DFT results

According to rSCAN, a 2D sheet of cadmium chloride (remark: doubtful) has a harmonic mean of the directional hole effective masses of 1.123 m_e.
According to PET-OMat-S (machine-learned potential), PtVGeSi (space group Pm, monoclinic) has an enthalpy of formation of -0.38 eV atom⁻¹.
At the PBEsol level, Co2NiAl (space group Fm-3m, cubic) (at p = 6 GPa) shows an average DOS within approximately ±0.2 eV of the Fermi level of 0.892 states/eV per atom, an average Fermi velocity of 2.114 10⁵ m/s, a spin polarisation near the Fermi level of -53.54 % and a largest local magnetic moment (spin contribution) of 0.926 μ_B.
At the r²SCAN+D3(BJ) level, AuAlF4 (space group Cmmm) shows a V/N of 13.8 Å³/atom.
According to PBE, In4AlGaSb6 (space group P3m1, trigonal) (ε_biax = -2.4% in the (0001) plane) has a V/N of 33.2 Å³/atom.
According to PBE+D3, MgZnO2 (space group P3m1) (+1.5% biaxial strain in the (0001) plane, other dimensions held) has a ΔE vs. the undeformed cell of 3.711 meV/atom and an average in-plane stress (tensile positive) of 4.123 GPa.
According to PBEsol, Ga4AlBN6 (space group P3m1, trigonal) has a V/N of 10.3 Å³/atom.
At the r2SCAN level, strontium chloride (space group Pnnm, orthorhombic) (in the unit cell of CaCl2) shows a calculated E_gap of 6.17 eV. Experimentally, unstrained SrCl2 (Fm-3m) has a band gap of 7.5 eV (Cl K and L2).
At the PBE level, BaCuRuAs2 (space group I-4m2, tetragonal) (+1% uniaxial deformation along [001]) shows a strain averaged over the two transverse directions of -0.337 %.
According to HSE06, MnZnS2 (space group Cm, monoclinic) (ε_biax = -2% in the (010) plane) has a magnetic moment per atom of 0.00 μB per atom.
At the SevenNet-l3i5 (machine-learned potential) level, beryllium carbide (space group Fm-3m, cubic) (ε_biax = +1.6% in the (110) plane) shows a ΔE vs. the undeformed cell of 5.610 meV/atom and an average in-plane stress (tensile positive) of 8.214 GPa.
At the r2SCAN level, Sr2TiSnO6 (space group Fm-3m, cubic) (ε_biax = -2% in the (001) plane) shows a calculated E_gap of 3.65 eV.
According to PBE, PbSnSTe (space group C2/m, monoclinic) (+1% uniaxial deformation along [010]) has a ΔE vs. the undeformed cell of 0.490 meV/atom and a stress along the uniaxial loading direction (positive for tension) of 0.529 GPa.
At the HSE06 level, SnWO5 (space group Pmc21, orthorhombic) (ε_biax = +3% in the (100) plane) shows a calculated E_gap of 3.64 eV.
At the PBEsol level, RhCo (space group P3m1, trigonal) (ε_biax = -2.4% in the (0001) plane) shows a V/N of 11.7 Å³/atom.
At the LDA level, BaSrSnTiO6 (space group Pmm2, orthorhombic) shows a static εr of 37.7.